According to r²SCAN, Ca6Pd3Ag in P21/m has a V/N of 27.9 Å³ per atom.
At the r²SCAN level, Zr3Pt3In2Al in Amm2 shows a V/N of 19.0 Å³ per atom.
At the r²SCAN level, monoclinic ErP5O14 shows a V/N of 12.7 Å³ per atom.
According to r²SCAN, Mg2Pd8Sn in C2/m has a V/N of 15.6 Å³ per atom.
According to r2SCAN+rVV10, ZrU2K3S6 in C2/m has a V/N of 25.1 Å³ per atom.
According to r²SCAN, TlLu3N in Pm-3m has a V/N of 20.2 Å³ per atom.
According to r²SCAN, Zn3Ni2Ca2 in C2/m has a V/N of 18.0 Å³ per atom.
According to r2SCAN+rVV10, DyGdH2I4 in P-6m2 has a V/N of 26.7 Å³ per atom.
According to r²SCAN, GaRh2B2 in I4/mmm has a V/N of 11.1 Å³ per atom.
According to r2SCAN+rVV10, CH14CoN11O7 in I41md has a V/N of 8.4 Å³ per atom. Measurements on CH14CoN11O7 (I41md) find a volume of 8.76 Å³/atom (133 K, diffraction).
At the r²SCAN level, Pr2CN3Br in Cmmm shows a V/N of 18.3 Å³ per atom.
According to r²SCAN, BaPd2H4 in I41/a has a V/N of 12.6 Å³ per atom.
At the r2SCAN+rVV10 level, Tl2Np2ZrSe6 in C2/m shows a V/N of 30.5 Å³ per atom.
According to r2SCAN+rVV10, C8H10N8O2 in P21/c has a V/N of 9.1 Å³ per atom. Experiment gives C8H10N8O2 (P21/c) a volume of 9.57 Å³/atom (173 K, diffraction).
At the r²SCAN level, ZnRh5Hf6 in Immm shows a V/N of 17.4 Å³ per atom.
At the r²SCAN level, Ga4Ni4Eu3 in I-43m shows a V/N of 18.5 Å³ per atom. Experiment gives it a volume of 19.21 Å³/atom (diffraction).
At the r²SCAN level, AlNiAu2 in P4/mmm shows a V/N of 14.7 Å³ per atom.
At the r²SCAN level, Cu4Pt2Pd3 in C2/m shows a V/N of 13.6 Å³ per atom.
At the r²SCAN level, Sn3CuPd4La2 in P-4m2 shows a V/N of 21.8 Å³ per atom.
At the r2SCAN+U level, Ni3MgLi3O8 in P1 shows a V/N of 8.9 Å³ per atom.
According to r²SCAN, CdZrWO6 in P42nm has a V/N of 12.7 Å³ per atom.
According to r²SCAN, Rh2CrV in P4/mmm has a V/N of 13.5 Å³ per atom.
According to r²SCAN, L12 Al3Zr in Pm-3m has a V/N of 17.1 Å³ per atom. In experiments on Al3Zr (I4/mmm), the volume is 17.28 Å³/atom (diffraction).
At the r2SCAN+rVV10 level, YNaK2I6 in R3 shows a V/N of 42.1 Å³ per atom.
According to r²SCAN, PaSc2Na3S6 in C2/m has a V/N of 21.2 Å³ per atom.
At the r2SCAN+rVV10 level, NdOI in P4/nmm shows a V/N of 25.4 Å³ per atom.
According to r2SCAN+rVV10, Ca8As5H in I-4 has a V/N of 24.7 Å³ per atom.
At the r²SCAN level, CuHgH2F6 in P21/c shows a V/N of 12.1 Å³ per atom.
At the r²SCAN level, Ti3PdO in Pm-3m shows a V/N of 13.6 Å³ per atom.
At the r2SCAN+U+rVV10 level, KCaFeCl5 in C2/c shows a V/N of 28.4 Å³ per atom.
At the r²SCAN level, Pd2AgGa8 in C2/m shows a V/N of 17.7 Å³ per atom.
According to r²SCAN, PdRh4Zr5 in P4/mmm has a V/N of 17.9 Å³ per atom.